{"formula": "Pb3S2Se", "sg": "I4/mmm, No. 139", "case": "under biaxial strain of -1% in the (001) plane", "xc": "PBEsol", "out-of-plane strain normal to (001) [%]": 0.195}
{"formula": "CNZr2", "sg": "Fmmm, No. 69", "xc": "PBEsol", "density of states within about 0.4 eV of the Fermi energy [states/eV per atom]": 0.235, "energy difference ΔE with respect to the Pmmn ordered configuration [meV/atom]": -0.648}
{"formula": "MgZnO2", "sg": "P-4m2", "xc": "HSE06@PBE", "calculated band-gap energy [eV]": 3.87, "experiment": "Mg0.5Zn0.5O (alloy): band gap 4.5 eV (film, metastable solid solution)"}
{"formula": "C15 ZrMo2", "sg": "Fd-3m", "case": "+0.8% biaxial strain in the (001) plane", "xc": "LDA", "density of states within about 0.2 eV of the Fermi energy [states/eV per atom]": 0.538, "total energy per atom referenced to zero strain [meV/atom]": 1.659, "⟨σ∥⟩ (tension positive) [GPa]": 1.826}
{"formula": "GeO8Ti3", "sg": "C2/m, No. 12", "xc": "PBE", "me* [m0]": 0.76}
{"formula": "NiCu intermetallic", "sg": "P-6m2, No. 187", "xc": "r²SCAN", "formation enthalpy [eV atom⁻¹]": 0.05}
{"formula": "zirconium tin selenide ZrSnSe4", "case": "sheet", "xc": "PBE", "remark": "without LO-TO splitting", "maximum zone-center phonon frequency (no LO-TO splitting) [cm⁻¹]": 229}
{"formula": "WNiCuAl", "sg": "P4mm", "case": "on the lattice of TiNiCuAl", "xc": "LAK", "density of states within about 0.2 eV of the Fermi energy [states/eV per atom]": 0.550, "average vF [10⁵ m/s]": 4.694}
{"formula": "La2MoN2O2", "sg": "P-6m2, No. 187", "case": "P = 5 GPa", "xc": "revPBE", "calculated band-gap energy [eV]": 0.00}
{"formula": "WZ AsIn", "xc": "r²SCAN", "bulk elastic modulus [GPa]": 57, "experiment": "AsIn (zincblende, F-43m): bulk modulus 60 GPa"}
{"formula": "GaIn2PSb2", "sg": "P3m1, No. 156", "xc": "rSCAN", "calculated band-gap energy [eV]": 0.00}
{"formula": "chlorargyrite (AgCl)", "xc": "PET-OMat-S (machine-learned potential)", "remark": "without LO-TO splitting", "maximum zone-center phonon frequency (no LO-TO splitting) [cm⁻¹]": 95, "experiment": "highest zone-centre phonon 119 cm⁻¹ (25 K, far-infrared reflection)"}